Pt3Co4 (I4/mmm, No. 139) by GGA-PBEsol → density of states within about 0.2 eV of the Fermi level 0.933 states/eV per atom, spin polarisation near the Fermi level -50.91 %, largest spin moment on one atom 1.837 μB
TiRuSi (P-62m) by SevenNet-0 (machine-learned potential) → volume 14 Å³ per atom [lab value: TiRuSi (Ima2): volume 14.16 Å³/atom (diffraction)]
WN2 (10-11) surface (P6_422, No. 181), 11.9 Å slab by HISS → calculated band gap 0.9 eV
SnZnRh4Sc2 (10-10) surface (R-3m, No. 166), 3.8 Å slab by r2SCAN+rVV10 → surface energy 2.1 J/m²
Ga2Rh2Sr (Cmme, No. 67), Al at the Ga position (4-fold site), 1 out of 12 by r2SCAN+D3(BJ)-ATM → density of states within about 0.4 eV of the Fermi level 0.384 states/eV per atom
AsP3 (R3m), neutral As vacancy, 64-atom cell by rVV10 → density of states within about 0.4 eV of the Fermi level 0.203 states/eV per atom
MgAl2O4 (Cmcm), Zn substituting for Mg, 1 in 6 by LDA (remark: doubtful: it includes the strain energy of another functional's geometry) → substitution energy 3.2 eV
Ir3Al4 (R-3m), neutral Al-on-Ir antisite (11-fold site), 28-atom cell, Al-rich by rev-vdW-DF2 (remark: doubtful: it includes the strain energy of another functional's geometry) → formation energy -0.9 eV